At the WC level, Ti6SnTe2 (P-62m, #189) shows a near-Fermi-level density of states (DOS, window half-width ≈ 0.2 eV) of 1.228 states/eV per atom, a spin polarization around the Fermi energy of 18.26 % and a maximum spin magnetic moment on a single atom of 0.257 μ_B.
According to mBEEF, CdVPd2 (P4/mmm) has a mean atomic volume of 15.3 Å3/atom.
According to PET-OMAD-S (machine-learned potential), Ga3P2As (P3m1, #156) (biaxially strained by -1.5% in the (0001) plane) has a mean atomic volume of 20.5 Å3/atom.
At the PET-OMat-S (machine-learned potential) level, Mg4PtAu3Ga2 (C2, #5) shows a polycrystalline transverse sound velocity of 1.800 km s⁻¹ and a ΘD (elastic) of 225.3 K.
According to r²SCAN, CsK2Ag3Sb2 (R-3m, #166) (fixed RbK2Ag3Sb2 cell) (remark: without LO-TO splitting) has a highest-frequency Γ mode without LO–TO splitting of 204 cm-1.
At the r²SCAN level, Al2InGa2As5 (Cm, #8) (+2.4% biaxial strain parallel to (010), zero out-of-plane strain) shows a strain energy per atom of 14.08 meV atom⁻¹ and a mean biaxial stress (tension positive) of 3.739 GPa.
At the MACE-MPA-0 (machine-learned potential) level, MgZr3N (Pmmm, #47) (under an applied pressure of 4 GPa) shows a mean atomic volume of 18.4 Å3/atom.
According to PET-OMAD-S (machine-learned potential), Ni2CuIn (P4/mmm, #123) (remark: without LO-TO splitting) has a highest-frequency Γ mode without LO–TO splitting of 253 cm-1.
According to PET-MAD-S 1.6 (machine-learned potential), LaYPtPd (Amm2, #38) has a ΔEf of -1.11 eV per atom.
According to HSE12s, CuIn3P2S2 (P-4m2, #115) has a mean atomic volume of 23.6 Å3/atom.
According to r²SCAN, RbAlPH (P63mc) (+3% biaxial strain in the (0001) plane) (remark: without LO-TO splitting) has a highest-frequency Γ mode without LO–TO splitting of 1702 cm-1.
According to r²SCAN, Sr2GaBiO6 (C2/m) (remark: without LO-TO splitting) has a highest-frequency Γ mode without LO–TO splitting of 692 cm-1.
Experiment gives unstrained GeO2 (rutile, P42/mnm) a highest zone-centre phonon of 870 cm⁻¹ (single crystal, nonpolarized backscattering Raman). According to r²SCAN, rutile GeO2 (P42/mnm) (+5.4% shear strain between [001] and [100]) (remark: without LO-TO splitting) has a highest-frequency Γ mode without LO–TO splitting of 858 cm-1.
At the GAM level, Fr2AgBiBr2Cl4 (I4/mmm, #139) (remark: doubtful: it includes the strain energy of another functional's geometry) shows a ΔEf of -1.32 eV per atom.
According to SCAN, AlSbO4 (P21, #4) (remark: doubtful: it includes the strain energy of another functional's geometry) has a ΔEf of -2.06 eV per atom.
At the mBEEF level, NaMgZnBO3Br2 (R3, #146) shows a ΔEf of -2.20 eV per atom.
At the r2SCAN+D3(BJ) level, RuO4 (C2/c) (at 6 GPa) (remark: without LO-TO splitting) shows a highest-frequency Γ mode without LO–TO splitting of 1002 cm-1.
At the HISS level, Cu2ZnSnS4 (I-4) (+2.4% biaxial strain in the (001) plane) shows a calculated bandgap of 2.01 eV.
According to vdW-DF3-opt2, MgLa3O (Pm-3m, #221) (remark: doubtful) has a near-Fermi-level density of states (DOS, window half-width ≈ 0.2 eV) of 0.683 states/eV per atom.
At the r²SCAN level, HfTi2Cu2NiAl3 (Amm2, #38) shows an electron-phonon mass enhancement parameter λ of 0.224 and an electron MFP at 300 K of 5.864 nm.
At the r²SCAN level, HfRu2Ge (P4/mmm, #123) (remark: doubtful: the k-mesh, or the interpolation on it, may be too coarse) shows a CTE perpendicular to c at 300 K of 7.331 ppm/K and a linear thermal expansion coefficient parallel to the c axis at 300 K of 9.080 ppm/K.
At the BEEF-vdW level, LaPdInGa2 (I-4m2, #119) (fixed LaPdHgGa2 cell) shows a near-Fermi-level density of states (DOS, window half-width ≈ 0.2 eV) of 0.441 states/eV per atom.
At the LDA level, ScAs3Te6 (R3m, #160) shows a mean atomic volume of 27.2 Å3/atom.
At the SevenNet-0 (machine-learned potential) level, Mg5InAl (P4/mmm, #123) shows a bulk modulus of 36 GPa.